When tetragonal Sr2ZrSnO6 (I4/m) is calculated with MACE-MPA-0+D3(BJ) (machine-learned potential), the atomic volume is 13.8 A^3/atom.

We ran GW (G0W0 from PBE) on trigonal PbBrI (P3m1) and found that its calculated band-gap energy is 3.39 eV.

In the lab, FePt (CuAuI type, P4/mmm) shows an ordered moment of 2.8 μB (for Fe, 300 K, atomically ordered). We ran DFT (PBEsol) on FePt (Pm-3m) (remark: not the ground state) and found that its electronic DOS in a window of about ±0.2 eV centered on the Fermi energy is 1.405 states/eV per atom, its average Fermi velocity is 3.158 10⁵ m/s, its spin polarization P close to the Fermi level is -81.04 % and its largest single-site spin moment (m_max) is 2.938 Bohr magnetons.

When tetragonal PtNiSi2 (P4mm) (+3% uniaxial strain along [100]) is calculated with r2SCAN+rVV10, the atomic volume is 13.1 A^3/atom.

Experimentally, AgInO2 (3-layer polytype, R-3m) has a smallest direct gap of 3.0 eV (powder, diffuse reflectance). We ran HSE06@PBE on 2H delafossite silver indium oxide and found that its calculated direct gap E_g,dir is 2.315 eV.

We ran DFT (PBE) on tetragonal AgAl3 (P4/mmm) and found that its lowest optical phonon frequency at Γ (imaginary shown as negative) is 67.72 1/cm.

We ran TPSS on rhombohedral Ti4VC2N3 (R3m) (remark: doubtful: it includes the strain energy of another functional's geometry) and found that its ΔE_f is -1.38 eV atom⁻¹.

In experiments on unstrained EuAl2Si2 (P-3m1), the saturation moment per atom is 1.4 μB (single crystal, in a saturating field, 2 K, SQUID magnetisation). We ran DFT (PBE) on trigonal EuAl2Si2 (P-3m1) (on the lattice of CaAl2Si2) and found that its net magnetization is 1.37 Bohr magnetons per atom.

When trigonal W3NbS7Se (P3m1) is calculated with optB88-vdW (remark: doubtful: it includes the strain energy of another functional's geometry), the ΔE_f is -1.03 eV atom⁻¹.

When tetragonal thallium tetrafluoroaluminate (I4/mcm) is calculated with DFT (PBE), the CBM effective mass is 0.54 mₑ.

We ran r2SCAN meta-GGA on monoclinic Ta2Br (C2/m) (on the lattice of Ta2Cl) and found that its mean nearest-neighbor separation is 2.638 Å and its average distance from the Br site to its 12 nearest neighbors is 2.985 Å.

When monoclinic SiGe (Cm) (+4.5% shear strain between [010] and [001]) is calculated with DFT (PBE) (remark: doubtful: the gap is so narrow that the bands may be inverted), the CBM effective mass is 0.28 mₑ.

We ran PBE+D3 on orthorhombic Al3NAs2 (Imm2) and found that its electronic DOS in a window of about ±0.2 eV centered on the Fermi energy is 0.030 states/eV per atom.

When trigonal Zn3S2Te (P3m1) is calculated with PET-OMAD-S (machine-learned potential), the C44 is 24.56 GPa, the VRH Poisson's ratio is 0.298, the longitudinal acoustic velocity (polycrystalline average) is 4.584 km s⁻¹, the S-wave velocity of the polycrystalline material is 2.461 km s⁻¹ and the Debye characteristic temperature from elastic data is 292.0 K.

We ran DFT (PBEsol) on orthorhombic hafnium germanate (Pmmm) (at 5 GPa) and found that its CBM effective mass is 0.30 mₑ.

We ran DFT (PBE) on Ag3VO4 (C2/c) (+1.5% biaxial strain in the (001) plane) and found that its hole effective mass m_h* harmonically averaged over directions is 1.278 mₑ, its E_strain is 1.126 meV/atom and its direction-averaged in-plane stress σ_ip (positive for tension) is 0.800 GPa.

When rhombohedral BiRuO3 (R3m) is calculated with DFT (PBE), the unit-cell parameter a is 5.780 Å, the lattice constant c is 6.982 Å, the density ρ is 8.830 g/cm3 and the mean nearest-neighbor separation is 2.065 Å.

Measurements on LaVO3 (Pnma) find an optical gap of 1.0 eV (indirect absorption edge, approximate). We ran MS2 on cubic lanthanum vanadite (Pm-3m) and found that its calculated band-gap energy is 0.00 eV.

When WMoO6 (Cmm2) (started as Cmm2 (form 1)) is calculated with SCAN, the ΔE_f is -2.19 eV atom⁻¹.

When NaInS2 (Pna21) is calculated with DFT (PBEsol), the ε(0) is 7.5.

When Hf2N2Se (P-3m1) is calculated with SevenNet-0 (machine-learned potential), the ΔE_f is -1.71 eV atom⁻¹.

We ran DFT (PBE) on trigonal Hg2Mn2SeTe3 (P3m1) and found that its net magnetization is 0.71 Bohr magnetons per atom.

We ran DFT (PBEsol) on orthorhombic Hf3NbN2 (Amm2) and found that its density ρ is 12.48 g/cm3, its mean nearest-neighbor separation is 2.174 Å, its unit-cell parameter a is 3.190 Å, its b-axis lattice constant is 7.478 Å, its lattice constant c is 7.324 Å and its average distance from the Nb site to its 3 nearest neighbors is 2.167 Å.

When cubic Ti4Co7Ge6 (Im-3m) is calculated with r2SCAN meta-GGA, the atomic volume is 12.9 A^3/atom.